Computed values

* ordered PtSe0.125S0.875 in P1, +0.8% axial strain in the [010] direction: HSE computed E_g 1.21 eV
* Ba6MoWO12 in R-3, -2% biaxial strain in the (10-10) plane: HSE c lattice constant 11.80 Å, theoretical density 5.994 g/cm3, nearest-neighbor distance averaged over all atoms 2.129 Å, shortest Ba nearest-neighbour distance 2.589 Å, maximum first-shell bond length around barium 2.756 Å, out-of-plane strain ε_⊥ for the (10-10) orientation 2.080 %
* MgNa2SnTe4 in I-4: PET-OMat-S (machine-learned potential) (remark: doubtful: it relaxed to a cell whose proportions differ from the given one's by over 8%; without LO-TO splitting) ω_max(Γ) 243 cm-1
* CuPt in Pmma: DFT-LDA (remark: doubtful) average band velocity magnitude at E_F 3.185 10⁵ m/s
* SrPbTe2 in P4/mmm, lattice fixed to that of CaPbTe2: r²SCAN elastic stiffness constant C33 125.4 GPa, elastic stiffness constant C44 11.81 GPa, VRH Poisson's ratio 0.291
* CoNi3Au2Sn8 in Pm, lattice fixed to that of CoPd3Au2Sn8: r²SCAN near-Fermi-level density of states (DOS, window half-width ≈ 0.4 eV) 0.420 states/eV per atom
* Zr2TiV6Mn3 in Immm, -0.5% axial strain in the [001] direction: HSE mean atomic volume 14.0 Å³/atom
* LiBa4Bi3O12 in Im-3m: SevenNet-0 (machine-learned potential) formation energy -1.84 eV per atom
* Hg7Al in Fm-3m, lattice fixed to that of Au7Al: r²SCAN nearest-neighbor distance averaged over all atoms 2.899 Å, ⟨d⟩ from the Hg site to its 12 NNs 2.899 Å
* HfMnAuRh in F-43m: SOGGA11 formation energy -0.47 eV per atom
* YAuPb in P63/mmc: rev-vdW-DF2 (remark: doubtful: it relaxed to a cell whose proportions differ from the given one's by over 8%) mean atomic volume 24.0 Å³/atom; vs experimental value: YAuPb (F-43m): volume 25.39 Å³/atom (diffraction)
* ordered NaMg0.5Hg0.5F3 in R3, R3 chemical order, 77% hetero-pairs: PET-MAD-S 1.6 (machine-learned potential) formation energy -2.82 eV per atom
* CH4N2O in Pnma, at p = 2 GPa: HSE06+D3 b 7.109 Å, c lattice constant 4.706 Å, theoretical density 1.694 g/cm3, nearest-neighbor distance averaged over all atoms 1.074 Å, shortest C nearest-neighbour distance 1.261 Å, maximum first-shell bond length around carbon 1.341 Å
* NaIn3P2Te2 in P-4m2: GGA-PBEsol wavenumber of the lowest-lying optical phonon at the Brillouin zone centre (negative if imaginary) 20.04 cm-1
* Ag2CaCl4 in C2/m: r²SCAN θ_D from elastic constants 158.8 K
* Co2CuIn2 in I4/mmm, +2.4% strain along [100], no Poisson relaxation: r²SCAN net magnetic moment μ 0.70 μB per atom
* CdPbSeTe in P4/nmm: LAK computed E_g 0.46 eV
* YScSi in I4/mmm: BEEF-vdW formation energy -0.66 eV per atom
* PdCuIn2 in P-6m2: HSE mean atomic volume 18.4 Å³/atom
* NbRu2Li in Fm-3m, on the lattice of NbRu2Zn: HSE12 computed E_g 0.00 eV
* MnPtO3 in R-3: MACE-MPA-0 (machine-learned potential) arithmetic mean of the Voigt and Reuss shear moduli 47.79 GPa, isotropic Young's modulus in the Voigt–Reuss–Hill (VRH) scheme 131.2 GPa, VRH Poisson's ratio 0.372, longitudinal wave speed c_L in a polycrystal 5.306 km/s, polycrystalline shear wave velocity 2.393 km/s, θ_D from elastic constants 352.3 K
* CsBe4As3 in P4/mmm: AM05 conduction-band effective mass 0.36 mₑ
* La3PbB in Pm-3m, lattice fixed to that of Tm3PbB: PBEsol+U+SOC near-Fermi-level density of states (DOS, window half-width ≈ 0.2 eV) 0.441 states/eV per atom
* CoNi3Cu2 in P3m1: RPA@PBEsol (remark: doubtful: it includes the strain energy of another functional's geometry) formation energy -0.02 eV per atom